First-principles data

Task: estimate the GGA-PBEsol result for ruthenium germanide (Ru2Ge) [P-62m, hexagonal].
Answer: incompressibility 249 GPa

Q: What does GW (G0W0@HSE06) give for cubic BaSnO3 [Pm-3m]?
A: The computed energy band gap is 3.20 eV.
Experimentally, it has a band gap of 3.17 eV (cubic perovskite, single crystal, 5 K, optical absorption).

Q: What does SG4 give for KNa2Au3SbAs [R3m]?
A: The transverse wave speed c_T in a polycrystalline solid is 1.463 km s⁻¹ and the elastic Debye temperature θ_D is 167.3 K.

Q: What does vdW-DF3-opt1 give for B-diniobium pentoxide [C2/c, monoclinic]?
A: The volume is 11.9 Å3/atom.
Experiment gives it a volume of 11.91 Å³/atom (diffraction).

Q: What does HISS give for Mn3PtAs [P-4m2]?
A: The computed energy band gap is 0.00 eV.

Task: estimate the r²SCAN result for As4BIn3 [Pmm2, orthorhombic].
Answer: volume 24.2 Å3/atom

Task: estimate the HSE result for Ag3AuSeTe [R3, rhombohedral] (under biaxial strain of -1.6% in the (0001) plane).
Answer: volume 23.8 Å3/atom

Task: estimate the GGA-PBEsol result for As2Ba2Ca2O [I4/mmm, tetragonal].
Answer: lattice constant a 4.664 angstrom, c 16.84 angstrom, crystallographic density D_x 4.721 g/cc and mean nearest-neighbour (NN) spacing 2.710 angstrom